First-principles data

| Formula | Space group | System | Theory | Volume per atom [Å³ per atom] | lab value |
|---|---|---|---|---|---|
| Fe$_3$Co$_3$LiGe$_4$ | R3m | - | PET-OMat-S (machine-learned potential) | 12.6 | - |
| SnCdRh$_2$ | Fm$\bar{3}$m | P = 7.5 GPa | PET-MAD-S 1.6 (machine-learned potential) | 15.7 | - |
| Cu$_4$PtCo | R$\bar{3}$m | - | GGA-PBEsol | 14.4 | - |
| Hg$_2$PF | R3m | - | PBE+D3(BJ) | 23.9 | - |
| AlInO$_3$ | Cm | uniaxial [001] strain of -1.5% | GGA-PBE | 11.7 | - |
| IrRh2Sn | I4/mmm | +2.4% uniaxial strain along [001] | r²SCAN | 15.4 | - |
| BaMnSb2 | I4/mmm | - | GGA-PBEsol | 28.7 | volume 31.22 Å³/atom (diffraction) |
| Fe3Co7 | Amm2 | - | GGA-PBEsol | 10.6 | - |
| TiW2MoS8 | P3m1 | -1.5% uniaxial strain along [11-20] | optB88-vdW | 18.3 | - |
| Mg4Sn2SiGeO12 | R3 | - | rigid-ion Morse (force field) | 10.2 | - |
| yttrium hexaboride (YB$_6$) | Pm$\bar{3}$m | - | PET-MAD-S 1.6 (machine-learned potential) | 9.6 | - |
| vacancy-ordered double perovskite Cs2PtCl6 | Fm-3m | +0.5% uniaxial strain along [111] | SCAN | 30.0 | unstrained Cs2PtCl6 (Fm-3m): volume 29.35 Å³/atom (diffraction) |